Computed values

Within HSE06, Ba₃Sr₉Bi₄I₄Br₈ [C2] is found to have a calculated band gap of 2.06 eV.
Within HSE06, Ca₆RhCu₅As₆ [P6̄2m] is found to have a calculated band gap of 0.00 eV.
Within r²SCAN, KSr7Ir4Ta4O24 [R3] is found to have a calculated band gap of 0.00 eV.
GdBi15Te16Se16 [P1] was studied in r2SCAN+rVV10, where its calculated band gap equals 0.15 eV.
Within HSE06, garnet-type Li₃Pr₃W₂O₁₂ (remark: 4f levels left out) is found to have a calculated band gap of 4.75 eV.
MgB₇ [Imma] was studied in HSE06, where its calculated band gap equals 2.15 eV. In experiments on it, the band gap is 1.9 eV (single crystal, UV-vis spectroscopy).
PtIn2O4 [P21/c] was studied in HSE06, where its calculated band gap equals 1.35 eV.
MgAlBO₄ [Pnma] was studied in HSE06, where its calculated band gap equals 8.31 eV.